Li3Hg2In3SeS7 (P1) | TPSS (remark: doubtful: it includes the strain energy of another functional's geometry) | formation energy: -0.74 eV/atom
YNbO4 (I41/amd) | r²SCAN | atomic volume: 14.6 Å3/atom; vs expt.: YNbO4 (C2/c): volume 12.22 Å³/atom (diffraction)
HfCu2S3 (No. 11) | HSE06 | computed electronic band gap: 1.43 eV
Cu3PS4 (copper(I) tetrathiophosphate) (No. 215), neutral phosphorus vacancy (V(P)), 32-atom cell, from the pure elements | r²SCAN | E_f: 2.68 eV
TlPbCsBr6 (No. 149), (11-20) face, 3.8 Å film | HSE06 | ionization potential: 7.09 eV
CaAu2GaAl (I-4m2), (100) surface, 4.1 Å film | r²SCAN | work function Φ: 3.87 eV
ZrTeS4, selenium dopant on a sulfur site (Se(S)) (next to 2 Te and 1 Zr) in a sheet, 1 in 48 | r²SCAN (remark: doubtful: the cells may differ in a second way, such as a distortion that only some of them made, so their differences needn't come from the stated change) | ionization potential: 6.28 eV
BiPdCa, (100)-oriented film, about 11 Å thick (on the ordered crystal's own axes), with Sb for the outermost Bi | GGA-PBEsol | avg. NN distance rNN: 2.793 Å | distance between the outermost atomic planes: 10.61 Å | nearest-neighbour separation between a substitutional atom and the host film: 2.633 Å
SnGe2 (No. 141), (001) face, 9.0 Å film, hydrogen-capped | HSE06 | E_vac − E_CBM: 3.81 eV
K3F2Br (No. 71), (100) face, 8.5 Å film | WC | E_vac − E_CBM: 0.55 eV
Rh2CrTe4 (No. 12), (110) face, 3.8 Å film | HSE06 (remark: doubtful: it includes the strain energy of another functional's geometry) | surface energy: 0.57 J/m2
Li3Cs3As2 (No. 166), neutral lithium vacancy (V(Li)), 32-atom cell, from the pure elements | vdW-DF-cx (remark: doubtful: it includes the strain energy of another functional's geometry) | E_f: 1.79 eV
InRh3Mg2 (No. 123), aluminum dopant on an indium site (Al(In)), 1 in 4 | WC | D(E) averaged from about 0.4 eV below to about 0.4 eV above EF: 0.491 states/eV per atom
Al8MoW2 (No. 12), indium dopant on an aluminum site (In(Al)) (next to 7 Al and 5 W), 1 in 24 | SevenNet-0 (machine-learned potential) (remark: doubtful: it relaxed to a cell whose proportions differ from the given one's by over 8%) | substitution energy: 1.10 eV
Al5PSb4 (No. 8), arsenic dopant on a phosphorus site (As(P)), 1 in 5 | r²SCAN | substitution energy: 0.06 eV
InZn2Rh4Mg (No. 123), neutral indium antisite on the zinc site (In(Zn)) (site 2 of 2), 32-atom cell, from the pure elements | PET-MAD-S 1.6 (machine-learned potential) | E_f: -0.20 eV
Rb2GeCl4Br2 (I4/mmm), neutral Cl vacancy, 36-atom cell, from the pure elements | GGA-PBEsol | E_f: 1.62 eV
Pd4SrSi2 (No. 136), neutral boron at an interstitial site (B(i)), 28-atom cell, from the pure elements | MACE-MPA-0 (machine-learned potential) | E_f: 0.91 eV
BaCrO4 (barium chromate(VI)) (No. 88) | OFR2 | atomic volume: 15.3 Å3/atom; vs expt.: BaCrO4 (Pnma): volume 15.38 Å³/atom (diffraction)
Zn5CuAg4 (No. 123) | HSE06 | computed electronic band gap: 0.00 eV
HfNb2C3 (P-3m1), Mo substituting for Nb, 1 in 8 | r²SCAN+SOC | substitution energy: 1.54 eV
Bi2BaLi4 (No. 166) | r²SCAN+D3(BJ) | computed electronic band gap: 0.73 eV
CdSr2As2 (No. 36), neutral strontium vacancy (V(Sr)) (5-fold site), 30-atom cell | r²SCAN | mean radial displacement of the defect's first coordination shell (positive outward): 0.094 Å | maximum atomic displacement in the host lattice: 0.309 Å
Sr5Ga9 (R-3m), K substituting for Sr (16-fold site), 1 in 10 | vdW-DF-C09 | D(E) averaged from about 0.4 eV below to about 0.4 eV above EF: 0.413 states/eV per atom
ZnAuTi4 (No. 123), (110) face, 6.4 Å film | BLYP | D(E) averaged from about 0.2 eV below to about 0.2 eV above EF: 1.688 states/eV per atom
Cu7Si (No. 225), gallium dopant on a silicon site (Ga(Si)), 1 in 4 | r²SCAN+SOC (remark: doubtful: it includes the strain energy of another functional's geometry) | substitution energy: -0.11 eV
WNiP2 (No. 194) | r²SCAN | computed electronic band gap: 0.00 eV
In4CuPd5 (No. 123), (110) face, 9.1 Å film | GGA-PBEsol | surface energy: 1.04 J/m2
CuBa2LiP2 (No. 187), (11-20) face, 8.6 Å film | LDA | ionization potential: 3.17 eV
ZrSn2S2Se4, sheet | r²SCAN | computed max. energy gap near EF: 0.745 eV | computed ε(lowest unoccupied) − ε(highest occupied): 0.745 eV
BiLi6La6Sb7 (No. 146) | HSE06 | computed electronic band gap: 0.68 eV
Ca3LaGe2 (Pmc21) | GGA-PBEsol (remark: without LO-TO splitting) | highest-frequency Γ mode without LO–TO splitting: 217 cm^-1